DFT results

Task: estimate the DFT-LDA result for Sn7GeAs8Se8 in P2.
Answer: energy of formation -0.13 eV per atom

Q: What does r²SCAN give for HfFeS₂ in P-31m (remark: not the ground state; doubtful: the cell and its end members may not have kept one structure)?
A: The energy of mixing from HfS and FeS in the P63/mmc structure is -123.7 meV/atom.

Task: estimate the HSE06+D3(BJ) result for Sn3S2Se4 in P3m1.
Answer: bulk modulus 41 GPa

Q: What does DFT-LDA give for K3Sc3Se2STe3 in Cm?
A: The energy of formation is -1.51 eV per atom.

Q: What does GGA-PBEsol give for Mg₂Y in I4/mmm?
A: The volume is 25.3 Å³ per atom.
When Mg2Y (P63/mmc) is measured, the volume is 25.47 Å³/atom (diffraction).

Q: What does SevenNet-l3i5 (machine-learned potential) give for Ca₂Sc₂Si₂O in I4/mmm (remark: without LO-TO splitting)?
A: The top optical phonon is 297 cm⁻¹.

Q: What does GGA-PBEsol give for ZnMoPt6 in P4/mmm?
A: The bulk modulus is 267 GPa.

Q: What does MACE-MPA-0 (machine-learned potential) give for Au₂NiSn in P4/mmm?
A: The elastic constant C44 is 12.70 GPa, the Poisson's ratio (Hill average) is 0.432, the longitudinal speed of sound in a polycrystal is 3.118 km/s, the transverse speed of sound in a polycrystal is 1.077 km/s and the elastic Debye temperature is 140.8 K.

Task: estimate the r²SCAN result for Ge₇Si in Cm (+4.5% shear strain between [100] and [010]).
Answer: lowest optical phonon at the zone centre (negative if imaginary) 66.06 cm⁻¹

Task: estimate the GGA-PBEsol result for TiO2-II in Pbcn (-1.2% uniaxial strain along [010]) (remark: without LO-TO splitting).
Answer: top optical phonon 809 cm⁻¹
Experiment gives unstrained TiO2 (rutile, P42/mnm) a highest zone-centre phonon of 826 cm⁻¹ (B2g, highest Raman-active mode).

Q: What does PET-MAD-S 1.6 (machine-learned potential) give for Ti₂Cu in P2₁/m (remark: doubtful)?
A: The volume is 15.1 Å³ per atom.

Q: What does HISS give for Mg6S2Te3Se in P1?
A: The volume is 28.2 Å³ per atom.

Q: What does GGA-PBEsol give for Y3ScS8 in P1?
A: The theoretical band gap is 1.54 eV.

Q: What does DFT-LDA give for Sr₂SiS₄ in Ama2 (remark: doubtful: it includes the strain energy of another functional's geometry)?
A: The energy of formation is -1.69 eV per atom.

Task: estimate the HSE12s result for SiP in R-3m.
Answer: theoretical band gap 0.97 eV
As measured, SiP (Cmc21) has a band gap of 1.71 eV.

Task: estimate the MACE-MPA-0 (machine-learned potential) result for Ta8Ge3C in P422.
Answer: energy of formation -0.18 eV per atom

Task: estimate the r²SCAN result for L12 PtPd₃ (-3% biaxial strain in the (001) plane, other dimensions held).
Answer: lowest optical phonon at the zone centre (negative if imaginary) 147.9 cm⁻¹

Task: estimate the PET-OMAD-S (machine-learned potential) result for CdZnSeTe in R3m (+1.6% biaxial strain in the (10-10) plane).
Answer: volume 28.5 Å³ per atom

Task: estimate the r²SCAN result for CdTiO₃ in Pnma.
Answer: highest zone-centre vibration of the computed cell 780.5 cm⁻¹

Task: estimate the r²SCAN result for BaMnGe in P4/nmm (remark: doubtful: this method may have relaxed the cell to another structure than the given one).
Answer: lattice constant c 10.07 Å and density 4.567 g/cm³
Experimentally, it has a = 4.521, c = 7.906 Å (diffraction).

Q: What does r2SCAN+rVV10 give for HfSn₃S₈ in R-3m?
A: The theoretical smallest direct gap is 1.139 eV.

Q: What does r²SCAN give for Cs₂BaCd₂Se₄ in C2/m?
A: The shortest distance from Ba to its first shell of neighbours is 3.243 Å and the longest distance from Ba to its first shell of neighbours is 3.830 Å.

Task: estimate the AM05 result for BeMgCd₂Te₃Se in Cm.
Answer: energy of formation -0.51 eV per atom

Q: What does DFT-LDA give for CaIrGaZn in R3m?
A: The density of states within about 0.2 eV of the Fermi level is 0.549 states/eV per atom and the mean Fermi velocity is 4.708 10⁵ m/s.